Calculated properties

r2SCAN+D3 run on cubic mercury telluride in F-43m, No. 216 finished: calculated band gap Eg = 0.0 eV [lab value: band gap = 0 eV (a semimetal, at an unstated temperature)]